Computed values

| crystal | symmetry | case | functional | remark | result | lab value |
|---|---|---|---|---|---|---|
| Y3Hf2N5 | C2/m | - | r2SCAN meta-GGA | - | K0 211 GPa | - |
| TiVO3 | R-3 | - | r²SCAN+U | - | density ρ 4.65 g/cm^3; formation energy with respect to competing phases -29 meV per atom | - |
| V2W(02-21) | P-3m1 | - | r2SCAN meta-GGA | - | specific surface energy 3.0 J/m^2 | - |
| MgPd2Pb | Fm-3m | (111) surface | r2SCAN meta-GGA | perhaps lowered by a distortion | specific surface energy 1.0 J/m^2 | - |
| Be2Cl3F | I41/acd | - | DFT (PBEsol) | - | cell volume per atom 23 Å³/atom | - |
| ZrTiC2 | R-3m | - | DFT-LDA | - | density ρ 6.10 g/cm^3; formation energy with respect to competing phases 65 meV per atom; electronic density of states at the Fermi level N(EF) 0.15 per eV per atom | - |
| Ni2Pt | P4/mmm | - | r2SCAN meta-GGA | the magnetic order is undecided | net magnetization 0.6 μB per atom | - |
| Ca3Mn2Si4O14 | C2/c | - | r²SCAN+U | - | theoretical bandgap 2.2 eV | - |
| Sr3Pt2O7 | Cmc21 | - | r2SCAN meta-GGA | - | E_f -1.9 eV atom⁻¹ | - |
| BiAl(AsO3)(BO3) | P1 | - | DD-r²SCANH with spin-orbit coupling | - | theoretical bandgap 5.6 eV | - |
| CuZn2AlS4 | Pmn2_1 | Ni_Cu defect | the study of a defect (r²SCAN, along one configuration coordinate) | - | width of the acceptor-related luminescence band at room temperature 0.27 eV; Huang-Rhys factor of the defect 5.5 | - |
| Rb5LiPu6Cl36 | R3 | - | r²SCAN+U | - | E_f -1.8 eV atom⁻¹ | - |
| ScIr2Al(210) | Fm-3m | - | r2SCAN meta-GGA | - | workfunction 3.9 eV | - |
| TaPd5Te(001) | P4/mmm | - | DFT (PBEsol) | - | specific surface energy 0.1 J/m^2 | - |
| In2VO5 | Pna2_1 | - | r²SCAN+U | - | cell volume per atom 12 Å³/atom | In2VO5 (Pnma): volume 11.62 Å³/atom (diffraction) |
| ScSbTe3 | Pnma | - | HSE06+D3 | - | cell volume per atom 30 Å³/atom | - |